Calculated properties

At the DFT (PBEsol) level, Sn₂Ni₂CuAg₃ [#6] (+2% uniaxial deformation along [001], cell otherwise fixed) (remark: doubtful: the average over energy may be far from the value at the Fermi level itself, and can even change the other way) shows a DOS within ~0.2 eV of EF of 0.449 states/eV per atom.
According to DFT (PBEsol), PtRb₂Cl₆ [#225] (cell parameters taken from K₂PtCl₆) has a lowest Γ-point phonon frequency excluding acoustic modes (imaginary reported as negative) of 55.11 cm^-1, a ⟨ε∞⟩ of 3.556, a directionally averaged long-wavelength refractive index of 1.886 and a ne − no of 0.000. Experimentally, unstrained PtRb2Cl6 (Fm-3m) has a refractive index of 1.817 (powder, at 589 nm, grain immersion in white light).
According to rVV10, SnHgSeTe [Pm] (+1.6% biaxial strain in the (100) plane, other dimensions held) (remark: doubtful: the k-mesh, or the interpolation on it, may be too coarse) has a DOS within ~0.2 eV of EF of 0.443 states/eV per atom.
According to Tersoff (force field), Ge3Si5 [Cm] (at 8 GPa) has a cell volume per atom of 19 Å³/atom.
According to DFT (PBE), Ge2HfTiO6 [Pmm2] has a CBM effective mass of 0.47 m_e.
At the DFT (PBEsol) level, ScLaO₃ [#156] shows a formation energy of -3.4 eV atom⁻¹.
According to DFT (PBEsol), TaZrGe₂ [#47] has a DOS within ~0.2 eV of EF of 0.519 states/eV per atom and a mean Fermi speed of 5.767 10⁵ m/s.
According to PET-MAD-S 1.6 (machine-learned potential), Pb3CdSeTe3 [Amm2] (+1.2% shear strain between [010] and [100]) has an E(ε) − E(0) of 0.159 meV atom⁻¹ and a shearing stress of 0.129 GPa.